Calculated properties

## cubic perovskite CaSnO3 (Pm-3m)
LDA results
theoretical Eg: 1.24 eV
measured: CaSnO3 (orthorhombic perovskite, Pnma): band gap 4.4 eV

## cubic barium titanium oxide
GW (G0W0@LDA) results
theoretical Eg: 3.00 eV
measured: band gap 3.41 eV (thermal gap from high-temperature equilibrium conductivity (above 600 C), conductivity minimum vs PO2)

## SnSiC2 (P3m1), keeping the PbSiC2 lattice
WC results
theoretical Eg: 1.03 eV

## InPS4 (I-4), +2% (001) biaxial strain, out-of-plane dimension fixed
PBE0@PBE results
theoretical Eg: 4.12 eV
measured: unstrained InPS4 (I-4): band gap 3.44 eV

## Al2S3 (R-3c)
GW (G0W0@PBE) results
theoretical Eg: 3.55 eV
measured: Al2S3 (α, P61): band gap 4.1 eV (300 K)

## CO2 (carbon dioxide) (Fddd)
HSE06@PBE results
theoretical Eg: 7.67 eV

## Ag3Br2I (P-6m2)
HSE06@PBE results
theoretical Eg: 1.39 eV

## cubic dicalcium germanide
LDA results
theoretical Eg: 0.47 eV

## rutile GeO2 (P42/mnm), +1.6% uniaxial strain along [100]
GW (G0W0@PBE) results
theoretical Eg: 3.02 eV
measured: unstrained GeO2 (rutile, P42/mnm): band gap 4.68 eV

## Ba2FeNbO6 (BFN) (P4/mmm), ordered, space group P4/mmm, 33% unlike pairs
RPBE results
remark: not the ground state
theoretical Eg: 0.00 eV

## cubic hafnium dioxide
PW91 results
theoretical Eg: 3.78 eV
measured: HfO2 (phase not stated): band gap 6.0 eV (gate dielectric)

## Be2CaAs2 (P-3m1), +2% uniaxial deformation along [0001]
GLLB-SC results
theoretical Eg: 1.48 eV

## 4H-silicon carbide, (0001) plane strained biaxially by +2.25%
GW (G0W0@PBEsol) results
theoretical Eg: 2.98 eV
measured: unstrained SiC (4H, P63mc): band gap 3.2 eV (300 K)

## Cd2SeTe (R3m)
HSE03 results
theoretical Eg: 0.91 eV

## SiO2 (silicon dioxide) (C2)
HSE06@PBE results
theoretical Eg: 7.47 eV
measured: SiO2 (quartz, P3121): band gap 9.0 eV (approximate)

## AlCl3 (aluminum trichloride) (C2/m), -1% uniaxial deformation along [010]
PBE0 results
theoretical Eg: 7.33 eV